First-principles data

Experimentally, Al2GaN3 (alloy, P63mc) has a band gap of 4.87 eV (film, optical transmittance and reflectance). With DD-RSH-CAM with spin-orbit coupling, we obtain for Al2GaN3 in #36 a calculated band gap of 5.50 eV.

With DD-r²SCANH with spin-orbit coupling, we obtain for Al2Sr3As4 in #15 a calculated band gap of 2.04 eV.

With Boltzmann equation in the hybrid HSE06, we obtain for Y2CaTe4 in #10 a coherence fraction κC/κL at 300 K (HSE06, BTE) of 3.11 %, a κph anisotropy ratio (max/min, 300 K, HSE06-BTE) of 2.15, a lattice thermal conductivity along the least conductive direction at 300 K (BTE, HSE06) of 1.83 W/m-K, a mean frequency-normalised phonon linewidth at 300 K from HSE06 Boltzmann transport of 1.38 % and an orientation-averaged phonon thermal conductivity at 300 K calculated with the HSE06 hybrid functional of 3.05 W/m-K.

With r²SCAN+rVV10, we obtain for SnC2O4 in #15 a highest Γ-point phonon frequency without LO–TO splitting of 1653 cm^-1, a Raman scattering efficiency of the strongest peak in the 120–400 cm⁻¹ range of 47.0 10⁻⁹ per cm and steradian, a peak area of the strongest Raman mode in the 120–400 cm⁻¹ region normalized to the area of the entire spectrum of 6 % and a differential Raman cross-section per unit volume summed over all non-LO lines between 120 and 400 cm⁻¹ of 144.7 10⁻⁹ per cm and steradian.

With r²SCAN, we obtain for PtY2Se in #194 (temperature: 300) (remark: without scattering by electrons; metallic, and in good metals electrons carry most of the heat; the lattice part leaves out scattering by electrons, so may be too high) a r2SCAN Boltzmann-transport lattice thermal conductivity κl along the best-conducting direction at 300 K of 4.23 W/m-K, an isotopically pure average lattice thermal conductivity at 300 K (r2SCAN, BTE) of 3.97 W/m-K, a phononic thermal conductivity κph parallel to the crystallographic a axis at 300 K from the BTE at the r2SCAN level of 3.80 W/m-K, a r2SCAN lattice thermal conductivity κL in the b direction at 300 K from the phonon Boltzmann equation of 3.80 W/m-K and a phonon thermal conductivity along the c axis at 300 K from r2SCAN Boltzmann transport calculations of 4.23 W/m-K.

With r²SCAN+rVV10, we obtain for GaSr2(011) surface in #62 a surface energy γ of 0.65 J m-2.

Calculations on Ga4GeSb2Te in #82 (temperature: 900, bands: hse06, carriers: electrons, doping: 19) with AMSET without the carriers' screening of phonons (r²SCAN's bands fitted to HSE06's, with spin-orbit coupling) yield an electron POP scattering rate at 900 K (undoped crystal) of 20.9 per ps, a Seebeck coefficient calculated with AMSET at 900 K and an electron concentration of 10¹⁹ cm⁻³ of -333 μV/K and an n-type power factor anisotropy at 900 K (AMSET, best-axis peak over worst-axis value at the same doping) of 1.3.

Calculations on Zr2Sr3O7 in #139 with HSE yield a calculated smallest direct gap of 5.03 eV.

Calculations on CaAs2O6 in #162 with r²SCAN, quasi-harmonic to first order yield an average linear CTE at 300 K (r2SCAN) of 6.04 10⁻⁶/K, a linear thermal expansivity α averaged from 300 K to 1000 K using the r2SCAN meta-GGA of 7.6 10⁻⁶/K, a thermodynamic Gruneisen parameter γth at T = 300 K from the r2SCAN meta-GGA of 0.86 and a (∂P/∂T)_V at 300 K (r2SCAN) of 2.13 MPa/K.

With r²SCAN, we obtain for ZrBa6O8 in #225 a phononic thermal conductivity κph parallel to the crystallographic a axis at 300 K from the BTE at the r2SCAN level of 1.80 W/m-K, a r2SCAN lattice thermal conductivity κL in the b direction at 300 K from the phonon Boltzmann equation of 1.80 W/m-K, a phonon thermal conductivity along the c axis at 300 K from r2SCAN Boltzmann transport calculations of 1.80 W/m-K, a phonon MFP at 50% of cumulative κL at 300 K from the Boltzmann transport equation with r2SCAN of 9.1 nm, an isotopically pure average lattice thermal conductivity at 300 K (r2SCAN, BTE) of 1.81 W/m-K and a fractional four-phonon contribution to the inverse lifetime of heat-carrying phonons at 300 K from Boltzmann transport theory at the r2SCAN level of 13.0 %.

With r²SCAN, we obtain for Pd2LaSb2(100) surface in #129 a surface energy γ of 0.79 J m-2.

With r²SCAN+rVV10, we obtain for the (221) surface of Ho3GaS6 in Cmc21 a surface energy γ of 0.76 J m-2.

Calculations on the (131) surface of Mn3Ga2Al in Cmmm with r²SCAN yield a work function φ of 4.58 eV.

Calculations on Ga3Cu2 in #164 with r²SCAN yield an E_f of -0.04 eV atom⁻¹.

With r²SCAN, we obtain for Sc3BiTe2(10-11) surface in #166 a surface energy γ of 0.79 J m-2.

Calculations on In2GeS in I-42d with perturbation theory (r²SCAN) yield a high-frequency dielectric constant used as input to AMSET of 11.9.

Calculations on Lu3Al in P63/mmc with r²SCAN yield a B0 of 55 GPa.

Calculations on ordered Mg0.8Cd0.2Se in #82 (temperature: 300) with r²SCAN yield a r2SCAN Boltzmann-transport lattice thermal conductivity κl along the best-conducting direction at 300 K of 8.26 W/m-K, an isotopically pure average lattice thermal conductivity at 300 K (r2SCAN, BTE) of 8.23 W/m-K, a fractional four-phonon contribution to the inverse lifetime of heat-carrying phonons at 300 K from Boltzmann transport theory at the r2SCAN level of 12.8 %, a phonon MFP at 50% of cumulative κL at 300 K from the Boltzmann transport equation with r2SCAN of 151.4 nm, a phononic thermal conductivity κph parallel to the crystallographic a axis at 300 K from the BTE at the r2SCAN level of 8.26 W/m-K and a r2SCAN lattice thermal conductivity κL in the b direction at 300 K from the phonon Boltzmann equation of 8.26 W/m-K.

With GGA-PBEsol, we obtain for Sc4O in #64 a theoretical density of 3.48 g cm⁻³, an E_compound − E_competing phases of 43 meV/atom and a total DOS at the Fermi energy of 1.37 per eV per atom.

Calculations on Al5Si in #123 with anisotropic Eliashberg theory in PBEsol yield a superconducting critical temperature Tc (anisotropic Migdal–Eliashberg) of 9.4 K.

With HSE, we obtain for BiLi5S4 in #10 a cell volume per atom of 17.9 Å³ per atom.

Calculations on Ni7Mn in #225 with r²SCAN yield a theoretical density of 8.92 g cm⁻³, an E_compound − E_competing phases of 17 meV/atom, a cohesive energy Ec of 4.56 eV atom⁻¹ and a total DOS at the Fermi energy of 0.92 per eV per atom.

Calculations on AlAs (temperature: 450) with r²SCAN+rVV10 yield a phonon thermal conductivity along the c axis at 450 K from r2SCAN Boltzmann transport calculations of 58.66 W/m-K.

With r²SCAN, we obtain for scheelite VHoO4 a high-frequency dielectric constant ε∞ (r2SCAN) of 4.66.